r²SCAN+rVV10 gives I1 O4 Pb1 Re1 in P3m1, No. 156 a heat of formation of -1.52 eV atom⁻¹.

r²SCAN+rVV10 predicts that NbZnSb in P4/nmm has a heat of formation of -0.01 eV atom⁻¹.

r²SCAN+rVV10 predicts that NaAg3Br4 in Pm-3m has a heat of formation of -0.77 eV atom⁻¹.

r²SCAN predicts that Lu1 O4 Pa1 in R$\bar{3}$m, No. 166 has a heat of formation of -3.96 eV atom⁻¹.

r²SCAN predicts that B1 Cs1 H4 in F$\bar{4}$3m, No. 216 has a heat of formation of -0.46 eV atom⁻¹. Experimentally, B1 Cs1 H4 (Fm-3m) has a formation enthalpy of -264 kJ/mol (298 K).

r²SCAN gives H2 K5 Pd1 Sb1 in P4/mmm, No. 123 a heat of formation of -0.42 eV atom⁻¹.

r²SCAN predicts that As1 Ga1 Pd5 in P4/mmm, No. 123 has a heat of formation of -0.50 eV atom⁻¹.

r²SCAN predicts that P1 Si1 Tc1 in Cmc2$_{1}$, No. 36 has a heat of formation of -0.51 eV atom⁻¹.

r²SCAN gives Ba1 F2 O2 Zr1 in Cmc2$_{1}$, No. 36 a heat of formation of -3.88 eV atom⁻¹.

r²SCAN predicts that YNiB2 in Pnma has a heat of formation of -0.49 eV atom⁻¹.

r²SCAN+rVV10 gives Br1 K3 O3 Sn2 in P$\bar{3}$m1, No. 164 a heat of formation of -1.69 eV atom⁻¹.

r²SCAN gives Ge1 H1 Rh1 Y1 in P$\bar{6}$m2, No. 187 a heat of formation of -0.83 eV atom⁻¹.

HSE06 predicts that ZrCuSiAs-type LaZnAsO has a heat of formation of -2.01 eV atom⁻¹.

r²SCAN gives Cu3 Li1 S8 in P$\bar{4}$, No. 81 a heat of formation of -0.28 eV atom⁻¹.

r²SCAN+rVV10 gives Ga2 Ge1 S4 in P$\bar{3}$m1, No. 164 a heat of formation of -0.58 eV atom⁻¹.

r²SCAN+rVV10 predicts that RbInMo2O8 in P-3 has a heat of formation of -2.15 eV atom⁻¹.

r²SCAN+rVV10 predicts that Cs3 Na1 O1 in P6$_{3}$/mmc, No. 194 has a heat of formation of -0.74 eV atom⁻¹.

PBEsol gives rock-salt ScAs in Fm$\bar{3}$m, No. 225 a heat of formation of -1.42 eV atom⁻¹. Measurements on it find a formation enthalpy of -268 kJ/mol, or -1.39 eV/atom (298 K, thermochemical tables).

r²SCAN predicts that Al1 Au1 Hf1 in P$\bar{6}$m2, No. 187 has a heat of formation of -0.60 eV atom⁻¹.

r²SCAN predicts that CaIn3 in Pm-3m has a heat of formation of -0.42 eV atom⁻¹.

r²SCAN gives Ba1 Si2 in P6/mmm, No. 191 a heat of formation of -0.39 eV atom⁻¹. As measured, Ba1 Si2 (Pnma) has a formation enthalpy of -36.6 kcal/mol (298 K).

r²SCAN+rVV10 predicts that Ag1 Sb5 Te4 in R$\bar{3}$m, No. 166 has a heat of formation of -0.01 eV atom⁻¹.

r²SCAN predicts that In1 Nb1 Pb1 S2 in R3m, No. 160 has a heat of formation of -0.82 eV atom⁻¹.

r²SCAN+rVV10 predicts that Bi1 Sb1 Te1 in P3m1, No. 156 has a heat of formation of -0.14 eV atom⁻¹.